DFT results

SnZn3Se2Te2 in No. 38; r²SCAN; ΔEf: -0.51 eV atom⁻¹
TiRu in No. 62; vdW-DF-cx; ΔEf: -0.42 eV atom⁻¹ [experiment: TiRu (Pm-3m): formation enthalpy -154 kJ/mol (by calorimetry)]
Mg2Zn3CdSe4Te2 in No. 8; PET-OMAD-S (machine-learned potential); ΔEf: -0.66 eV atom⁻¹
MgAgGaSe3 in No. 8; r2SCAN+D3(BJ) (remark: doubtful: it includes the strain energy of another functional's geometry); ΔEf: -0.80 eV atom⁻¹
TaW2MoP4 in No. 187; PET-OMat-S (machine-learned potential); ΔEf: -0.60 eV atom⁻¹
HgAl2SeTe3 in No. 1; vdW-DF-cx; ΔEf: -0.46 eV atom⁻¹
CdBe3STe3 in No. 160; r2SCAN+rVV10; ΔEf: -0.52 eV atom⁻¹
HgSnSe in No. 156; RPA@r2SCAN; ΔEf: -0.20 eV atom⁻¹
Mg2Pb2SSe3 in No. 156; rVV10; ΔEf: -0.81 eV atom⁻¹
Na3LiH4Se4 in No. 1; r²SCAN; ΔEf: -0.70 eV atom⁻¹
InGaAl3As5 in No. 160; r2SCAN+rVV10; ΔEf: -0.51 eV atom⁻¹
Ag4SSe in P4mm; r2SCAN+D3(BJ); ΔEf: -0.09 eV atom⁻¹